Computed values

## LaAl2SiSn in P3m1, no. 156
PET-OMAD-S (machine-learned potential) results
E_f: -0.35 eV per atom

## Sr4SeS3 in Cmmm
GGA-PBEsol results
static k value: 11.6

## SrMgPt2Al in I-4m2
r2SCAN+SOC results
E_f: -0.92 eV per atom

## TaRh2B4 (tantalum rhodium boride) in Immm, no. 71
r2SCAN+D3(BJ)+SOC results
theoretical electronic band gap: 0.00 eV

## intermetallic WRh4 in I4/mmm, no. 139
MACE-MPA-0 (machine-learned potential) results
C44: 172.2 GPa
Poisson's ratio from the Hill-averaged bulk and shear moduli: 0.276
aggregate compressional wave velocity VP: 5.834 km/s
polycrystalline shear wave velocity: 3.248 km/s
ΘD (elastic): 441.2 K

## intermetallic Mn2CoSn in F-43m, no. 216, +2.4% uniaxial strain along [111], other dimensions held
WC results
magnetic moment: 1.96 μ_B/atom
measured: unstrained Mn2CoSn (F-43m): saturation moment per atom = 0.745 μB (polycrystal, 5 K, SQUID)

## MgHgZn3Te5 (magnesium mercury zinc telluride) in R3m, no. 160
r2SCAN+D3(BJ) results
conduction-band effective mass: 0.09 m_0

## intermetallic RuRh in P-6m2, no. 187
GGA-PBEsol results
near-Fermi-level density of states (DOS, window half-width ≈ 0.2 eV): 1.072 states/eV per atom
mean magnitude of the group velocity on the Fermi surface: 4.682 10⁵ m/s
VRH shear modulus G: 158.2 GPa
modulus of elasticity (Hill average): 408.2 GPa
C11: 565.3 GPa
C12: 196.6 GPa

## SnPb5Se6 in P-31m
GFN1-xTB (tight binding) results
frequency of the lowest Γ-point optical mode (negative values denote imaginary frequencies): -31.04 cm-1

## Mo5Sn in Cmmm
HISS results
theoretical electronic band gap: 0.00 eV

## intermetallic Co3GaAl2 in P4/mmm, no. 123
HSE results
K0: 205 GPa

## Zr2InGa in P4/mmm
HISS results
ΘD (elastic): 353.1 K

## YLuBiO2 (yttrium lutetium bismuth oxide) in I4mm, no. 107
GGA-PBEsol results
C33: 119.3 GPa
C44: 24.10 GPa
Poisson's ratio from the Hill-averaged bulk and shear moduli: 0.285
aggregate compressional wave velocity VP: 3.837 km/s
polycrystalline shear wave velocity: 2.102 km/s
ΘD (elastic): 261.0 K

## c-BN
B3LYP results
volume per atom: 5.9 Å³ per atom
measured: volume = 5.91 Å³/atom (diffraction)

## intermetallic SrCaLa2Pt in P4/mmm, no. 123
r²SCAN results
theoretical electronic band gap: 0.00 eV

## MgAg2SiS4 in P-42m, no. 111
MGGAC results
harmonic mean of the directional hole effective masses: 1.184 m_0